1. zinc-blende ZnSe (space group F-43m): BEEF-vdW (remark: without LO-TO splitting) highest phonon wavenumber at q = 0 (without LO–TO splitting) 188 cm⁻¹ [experimental value: highest zone-centre phonon 205 cm⁻¹ (zinc blende, powder, 300 K, Raman scattering)]
2. zinc-blende copper monochloride: BLYP (remark: without LO-TO splitting) highest phonon wavenumber at q = 0 (without LO–TO splitting) 101 cm⁻¹ [experimental value: highest zone-centre phonon 166 cm⁻¹ (4.2 K, inelastic neutron scattering)]
3. rutile-type cobaltous fluoride: r²SCANh a 4.665 Å, c-axis length 3.178 Å [experimental value: a = 4.695, c = 3.18 Å (diffraction)]
4. K$_3$YF$_6$ (potassium hexafluoroyttrate) (space group P2$_1$/c): PET-OMAD, harmonic, on a structure that the potential relaxed and DFT didn't (remark: without LO-TO splitting) highest phonon wavenumber at q = 0 (without LO–TO splitting) 452 cm⁻¹
5. Ba$_4$Cu$_3$Ge$_{20}$ clathrate: AM05 formation energy per atom -0.29 eV atom⁻¹
6. half-Heusler niobium iron antimonide: HSEsol effective isotropic shear modulus μ 98.1 GPa, tensile modulus (isotropic) 254 GPa, aggregate Poisson's ratio 0.293, C11 390 GPa, C12 111 GPa, C13 111 GPa
7. Al2Mo3O12 (space group P21/c): PBE0 theoretical band gap E$_g$ 6.20 eV
8. pyrochlore LHO: DFT (r2SCAN) theoretical min. direct gap 4.84 eV
9. BeI$_2$ (beryllium diiodide) (space group I4$_1$/acd): OFR2 a 12.231 Å, c-axis length 21.233 Å [experimental value: a = 12.19, c = 21.325 Å (diffraction)]
10. Mg$_2$Pb (dimagnesium plumbide) (space group Fm-3m): PBE0 effective isotropic shear modulus μ 32.2 GPa, tensile modulus (isotropic) 77.0 GPa, aggregate Poisson's ratio 0.197, C11 79.2 GPa, C12 23.9 GPa, C13 23.9 GPa [experimental value: shear modulus 28.4 GPa (Voigt average from measured stiffnesses), Young's modulus 68.2 GPa, Poisson's ratio 0.21, C11 71.7 GPa, C12 22.1 GPa]
11. BaGd$_2$ZnO$_5$ (space group Pnma): DFT (LDA) cell volume per atom 13.5 A^3/atom [experimental value: volume 14.34 Å³/atom (diffraction)]
12. orthorhombic trichromium dicarbide: DFT-PBE magnetic moment per atom 0.00 μB/atom
13. hexagonal cadmium monosulfide: revPBE cell volume per atom 26.8 A^3/atom [experimental value: volume 25.12 Å³/atom (diffraction)]
14. aragonite CaCO3 (space group Pnma): DFT (r2SCAN) ε$_{inf}$ 2.76 [experimental value: CaCO3 (R-3c): electronic permittivity 2.17 (along c, infrared reflectance)]
15. ilmenite iron titanium trioxide: HSEsol a 5.036 Å, c-axis length 13.963 Å [experimental value: a = 5.093, c = 14.055 Å (ilmenite)]
16. Li$_2$MoO$_3$(TeO$_3$) (space group P2$_1$/c), on the r2SCAN structure: LC-ωPBE theoretical band gap E$_g$ 9.53 eV
17. Ba$_3$P$_3$O$_{10}$Cl (space group Pca2$_1$): DFT (LDA) a 13.971 Å, lattice parameter b 5.461 Å, c-axis length 13.951 Å [experimental value: a = 14.277, b = 5.597, c = 14.159 Å (293 K, diffraction, on the paper's own axes)]
18. schreibersite (triiron phosphide): BLYP cell volume per atom 11.8 A^3/atom
19. perovskite YTiO$_3$: B3LYP theoretical min. direct gap 2.44 eV [experimental value: band gap 0.6 eV (single crystal, 4 K, absorption onset)]
20. chalcopyrite silver selenogallate (space group I-42d): PBE0 C33 67.1 GPa, C44 25.1 GPa, C66 28.2 GPa [experimental value: C33 70.7 GPa (inelastic neutron scattering), C44 21.2 GPa (inelastic neutron scattering), C66 24.7 GPa (inelastic neutron scattering)]
21. calcite-type cobaltous carbonate: HSE06, Reuss's bound, as under hydrostatic pressure compression modulus 122 GPa [experimental value: bulk modulus 125 GPa (calcite structure, powder, 300 K, high-pressure energy-dispersive XRD)]
22. PtTe (space group R-3m): rVV10 longitudinal sound velocity 2.93 km s⁻¹, v$_T$ 1.49 km s⁻¹, Debye temperature θ$_D$ 167 K
23. zircon-type holmium vanadate: HSEsol C33 355 GPa, C44 52.5 GPa, C66 19.6 GPa [experimental value: C33 310.5 GPa, C44 48.5 GPa, C66 16.1 GPa]
24. gamma-dinickel orthosilicate: vdW-DF-cx (remark: in its own antiferromagnetic order) magnetic moment per atom 0.00 μB/atom
25. CeN (cerium(III) nitride) (space group Fm-3m): r²SCAN+rVV10 cohesive energy (E$_c$) 6.32 eV atom⁻¹ [experimental value: cohesive energy 293 kcal/mol (six-coordinate structure)]
26. orthorhombic cesium sulphate: RPBE (remark: the highest polar mode's) TO phonon frequency at Γ 1050 cm⁻¹
27. Ni$_3$Sn$_4$ (space group C2/m): optB88-vdW formation energy per atom -0.20 eV atom⁻¹ [experimental value: formation enthalpy -168 kJ/mol (solution calorimetry in liquid tin)]
28. wurtzite zinc monosulfide (space group P6$_3$mc), on the r2SCAN structure: G0W0 and the Wannier-Mott model, for the lowest exciton, which may be dark or indirect (remark: with the binding by the Wannier–Mott model) theoretical optical band gap 3.70 eV [experimental value: band gap 3.91 eV (2H, 2 K, gap at Gamma)]
29. cubic calcium titanium trioxide (space group Pm-3m): DFT (r2SCAN) cell volume per atom 11.4 A^3/atom [experimental value: CaTiO3 (Pnma): volume 11.18 Å³/atom (diffraction)]
30. monoclinic digallium trisulfide: SCAN formation energy per atom -0.77 eV atom⁻¹ [experimental value: formation enthalpy -516.3 kJ/mol (298 K)]
31. 1T-TiTe2 (space group P-3m1): DFT-PBEsol cell volume per atom 25.4 A^3/atom [experimental value: volume 26.76 Å³/atom (diffraction)]
32. α-tungsten monoboride (space group I4$_1$/amd): vdW-DF2 C33 479 GPa, C44 189 GPa, C66 210 GPa